{"formula": "Ti₂PtNiGe₂ (112̄0) surface", "sg": "R3m, no. 160", "case": "6.1 Å thick film", "xc": "BLYP", "theoretical energy gap [eV]": 0.0}
{"formula": "GaSe", "sg": "P-6m2", "case": "sheet, 3 layers", "xc": "HSE06@PBE", "theoretical energy gap [eV]": 1.9, "experimental value": "GaSe (monolayer, P-6m2): band gap = 3.5 eV (monolayer, film, scanning tunnelling spectroscopy)"}
{"formula": "SiGe (112̄0) surface", "sg": "P3m1, no. 156", "case": "7.9-Å-thick slab passivated with hydrogen", "xc": "HSE06@PBE", "theoretical energy gap [eV]": 1.8, "experimental value": "Si0.5Ge0.5 (alloy, amorphous): optical gap = 1.45 eV (film, hydrogenated a-Si,Ge:H, about 50 at.% Ge, glow discharge, Tauc plot)"}
{"formula": "Ca₃SnH₂", "sg": "Cmcm, no. 63", "xc": "HSE06@PBE", "theoretical energy gap [eV]": 0.6}
{"formula": "2H-WSSe", "sg": "P63mc", "xc": "r²SCAN", "theoretical energy gap [eV]": 0.9, "experimental value": "WSSe (P3m1): optical gap = 1.9 eV (film, 1 layer, 0 K, photoluminescence)"}
{"formula": "Mg₃ZnO₄", "sg": "R3̄m, no. 166", "xc": "PBE0@PBE", "theoretical energy gap [eV]": 5.7}
{"formula": "Ba₂ZrPbO₆", "sg": "P4/mmm, no. 123", "xc": "GGA-PBE", "theoretical energy gap [eV]": 0.3}
{"formula": "Zn₅S₂Te₃ (112̄0) surface", "sg": "R3m, no. 160", "case": "6.1 Å thick film", "xc": "GGA-PBEsol", "theoretical energy gap [eV]": 1.7}
{"formula": "CdSiCS (112̄0) surface", "sg": "P3m1, no. 156", "case": "10.0 Å thick film", "xc": "HSE", "theoretical energy gap [eV]": 1.7}
{"formula": "LaOH", "sg": "P4/nmm, no. 129", "xc": "PBE0@PBE", "theoretical energy gap [eV]": 4.2}
{"formula": "Ge2Bi2Se2Te3", "sg": "Cm", "xc": "HSE06@PBE", "remark": "doubtful: the k-points may have missed a band edge, or a crossing of bands", "theoretical energy gap [eV]": 0.4}
{"formula": "NaCl-type aluminum arsenide", "xc": "PBEsol+SOC", "theoretical energy gap [eV]": 0.0, "experimental value": "AlAs (cubic, F-43m): band gap = 2.16 eV (indirect)"}
{"formula": "AuNiSn", "sg": "I4/mmm, no. 139", "xc": "r²SCAN", "theoretical energy gap [eV]": 0.0}
{"formula": "TiSn₂S₆", "case": "two-dimensional crystal", "xc": "HSE", "theoretical energy gap [eV]": 1.4}
{"formula": "In₄AlP₃As₂ (010) surface", "sg": "Cm, no. 8", "case": "6.2 Å thick film", "xc": "LDA", "theoretical energy gap [eV]": 0.5}
{"formula": "YNbO4", "sg": "P2/c", "case": "(001) surface, 10.5 Å film", "xc": "GGA-PBEsol", "theoretical energy gap [eV]": 3.5, "experimental value": "bulk YNbO4 (C2/c): optical gap = 4.4 eV (luminescence excitation spectrum)"}